Simulation summary

## monoclinic AlIn3Se6 (Cm), substitutional mercury on the indium site (4-fold site), 1 of 12 replaced
r²SCAN+D3(BJ) results
highest spin moment of any atom: 0.153 Bohr magnetons

## CsCl-type AlY, substitutional strontium on the yttrium site, 1 of 16 replaced
r2SCAN meta-GGA results
energy of substitution: 1.08 eV

## A15 PtMo3
r²SCAN+SOC results
D(E) averaged from about 0.4 eV below to about 0.4 eV above E_F: 0.925 states/eV per atom

## tetragonal Sn2Pd4Ca (I4/mcm)
DFT (PBEsol) results
D(E) averaged from about 0.4 eV below to about 0.4 eV above E_F: 0.402 states/eV per atom
G_Hill: 24.58 GPa
Young's modulus (Voigt–Reuss–Hill average): 69.04 GPa
elastic stiffness c11: 147.3 GPa
elastic stiffness c12: 96.46 GPa
elastic stiffness c13: 108.3 GPa

## (110)-oriented tetragonal In2PBi surface (I-42d), film 8.9 angstroms in thickness
r2SCAN meta-GGA results
mean nearest-neighbour distance: 2.637 angstrom
film thickness (nucleus to nucleus): 7.438 angstrom
shortest interatomic distance: 2.523 angstrom

## Al3InSe4 (Cm)
HSE06+D3 results
calculated VBM–CBM gap: 1.97 eV

## orthorhombic Al5Ga3P8 (Amm2), substitutional silicon on the gallium site (site 2 of 2), 1 of 6 replaced
DFT-LDA results
calculated largest eigenvalue gap in the neighborhood of the Fermi level: 1.250 eV
calculated occupied-unoccupied gap: 0.000 eV

## hexagonal Ag2Ba (P6/mmm)
DFT (PBEsol) results
cell volume per atom: 28.3 Å^3/atom
lab value: Ag2Ba (Imma): volume = 28.16 Å³/atom (diffraction)